DFT results

With DFT (PBE), we obtain for cubic BaTaO₃ [Pm3̄m] a bulk modulus of 178 GPa.
With SevenNet-l3i5+D3(BJ) (machine-learned potential), we obtain for monoclinic ordered AlAs₀.₇₅Sb₀.₂₅ [Cm] a bulk modulus of 62 GPa.
With PET-OMat-S+D3(BJ) (machine-learned potential), we obtain for CdCl2-type MgCl₂ a bulk modulus of 26 GPa.
With r2SCAN meta-GGA, we obtain for face-centered cubic Au a bulk modulus of 156 GPa. In the lab, it shows a bulk modulus of 167 GPa (fcc, ultrasonic).
With PET-OMat-S (machine-learned potential), we obtain for rhombohedral Cu₂SbBr [R3̄m] a bulk modulus of 58 GPa.
Calculations on cubic SnPb [Fm3̄m] with DFT (PBEsol) yield a bulk modulus of 47 GPa.
Calculations on cubic Ti₃Hg [Pm3̄m] with DFT (PBE) yield a bulk modulus of 116 GPa.
Calculations on monoclinic Hf₃Ta₂NbC₆ [C2/m] with PET-MAD-S 1.6 (machine-learned potential) yield a bulk modulus of 242 GPa.
With SevenNet-l3i5 (machine-learned potential), we obtain for orthorhombic TiCo₂NiSi₂ [Pmn2₁] a bulk modulus of 186 GPa.
Calculations on rhombohedral ordered SnSe₀.₅Te₀.₅ [R3̄m] (cell parameters taken from Pb₂SeTe) with DFT (PBE) yield a bulk modulus of 32 GPa.
Calculations on C15 MgZn₂ with PET-OMAD-S (machine-learned potential) yield a bulk modulus of 67 GPa. As measured, MgZn2 (P63/mmc) has a bulk modulus of 60.2 GPa (single crystal, Hill average of measured single-crystal elastic constants).
With DFT (PBE), we obtain for tetragonal ordered CsBr₀.₅I₀.₅ [P4/mmm] a bulk modulus of 9 GPa.
With DFT (PBEsol), we obtain for rhombohedral ZnSnAs₂ [R3m] a bulk modulus of 59 GPa.
Calculations on orthorhombic LiLaCdSb₂ [Pmmm] with AM05 yield a bulk modulus of 53 GPa.
Calculations on tetragonal Y₃Ti₃Al₂C₂ [P4mm] with PET-OMat-S (machine-learned potential) yield a bulk modulus of 95 GPa.
Calculations on cubic TaV₃C₄ [Pm3̄m] with DFT (PBEsol) yield a bulk modulus of 326 GPa.
Calculations on monoclinic Zr₃GeSi₂N₈ [Pm] with PET-OMAD-S (machine-learned potential) yield a bulk modulus of 104 GPa.
Calculations on zincblende Si₀.₅Ge₀.₅ with DFT (PBEsol) yield a bulk modulus of 81 GPa.
With BLYP, we obtain for GaP [P63mc] (on the lattice of InP) a bulk modulus of 14 GPa. Measurements on unstrained GaP (F-43m) find a bulk modulus of 88 GPa (293 K).
With vdW-DF-C09, we obtain for rhombohedral Li₂SbPO₆ [R3̄] a bulk modulus of 166 GPa.
With RPBE, we obtain for cubic Cs₂AgLaCl₆ [Fm3̄m] a bulk modulus of 21 GPa.
With Stillinger-Weber (force field), we obtain for rhombohedral Hg₇ZnSe₃Te₅ [R3m] a bulk modulus of 47 GPa.
With PET-MAD-S 1.6 (machine-learned potential), we obtain for hexagonal ScVPSb [P6₃mc] a bulk modulus of 101 GPa.
Calculations on tetragonal LiMg [P4/mmm] with r2SCAN meta-GGA yield a bulk modulus of 26 GPa.